## silicon arsenide (Amm2, No. 38)
DFT-r2SCAN results
magnetic moment per atom: 0.00 μB per atom

## Yb2U7O3N6 (I4/mmm, No. 139)
DFT-r2SCAN results
density: 13.71 g/cm3
energy relative to the most stable decomposition products: 43 meV per atom
cohesion energy: 6.40 eV/atom
density of states at the Fermi level: 0.73 per eV per atom

## Ba2TiPoO6 (R-3)
an optimally tuned hybrid (PBE-based) results
tuned fraction of short-range exact exchange: 20.5 %
spread of the Wannier function used for tuning: 1.38 Å²

## Ba3Mg2(CO3)4(C2O4) (P-1, No. 2)
PBE0 results
calculated band gap Eg: 5.67 eV

## Ti6IrGe (F4132)
DFT-r2SCAN results
formation energy: -0.58 eV/atom

## AgFe2OF5 (Imm2)
r2SCAN+U results
density: 4.72 g/cm3
energy relative to the most stable decomposition products: 29 meV per atom

## CuAlI4 (I-4)
DFT-PBE results
density: 4.02 g/cm3
energy relative to the most stable decomposition products: -23 meV per atom
cohesion energy: 2.56 eV/atom

## tetragonal Tl-2201
DFT-r2SCAN results
magnetic moment per atom: 0.00 μB per atom

## Ba2HgO3 (Pnma)
DFT-r2SCAN results
formation energy: -1.99 eV/atom

## CuVF6 (P-1)
DFT-r2SCAN results
density: 3.91 g/cm3
energy relative to the most stable decomposition products: -28 meV per atom
cohesion energy: 4.39 eV/atom

## KLuZnSe3 (Cmcm)
r2SCAN+rVV10 results
density: 5.51 g/cm3
energy relative to the most stable decomposition products: 15 meV per atom
cohesion energy: 4.14 eV/atom

## TlPbF6 (Amm2, No. 38)
DFT-r2SCAN results
magnetic moment per atom: 0.00 μB per atom

## BaCaTiO4 (I-4)
DFT-r2SCAN results
volume per atom: 18.0 Å³ per atom

## Li3Mn2Fe3O8 (P2)
DFT-r2SCAN results
density: 4.78 g/cm3
energy relative to the most stable decomposition products: 60 meV per atom
cohesion energy: 4.87 eV/atom

## Sr2Pb (Pnma, No. 62)
DFT-r2SCAN results
magnetic moment per atom: 0.00 μB per atom

## BaAuF (P4/nmm)
DFT-PBE results
density: 7.75 g/cm3
energy relative to the most stable decomposition products: 115 meV per atom
cohesion energy: 4.24 eV/atom

## GdReO4I2 (I-4m2, No. 119)
DFT-r2SCAN results
formation energy: -1.97 eV/atom

## MgVO3 (C2/m, No. 12)
DFT-r2SCAN results
volume per atom: 10.1 Å³ per atom
observed: MgVO3 (Cmmm): volume 13.88 Å³/atom (diffraction)

## Al8C3N4 (R-3m)
DFT-r2SCAN results
density: 3.10 g/cm3
energy relative to the most stable decomposition products: 115 meV per atom
cohesion energy: 5.57 eV/atom
density of states at the Fermi level: 0.092 per eV per atom
observed: density 3.05 g/cm³

## potassium hexafluoroantimonate (Fm-3m, No. 225)
DFT-r2SCAN results
density: 2.46 g/cm3
energy relative to the most stable decomposition products: 19 meV per atom
cohesion energy: 3.84 eV/atom
observed: KSbF6 (cubic, Ia-3): density 3.457 g/cm³

## BaCu2S4 (P42/mnm)
DFT-HSE06 results
calculated band gap Eg: 0.65 eV

## Ag3Mg8Al3S14 (P21, No. 4)
HSEsol results
calculated band gap Eg: 3.73 eV

## NOCl (Pnma)
HSE06+D3 results
calculated minimum vertical gap between the valence and conduction bands: 3.53 eV
density: 1.69 g/cm3
energy relative to the most stable decomposition products: 174 meV per atom

## ErRh2Ge2 (I4/mmm, No. 139)
DFT-PBE results
density: 9.80 g/cm3
energy relative to the most stable decomposition products: 1 meV per atom
density of states at the Fermi level: 0.53 per eV per atom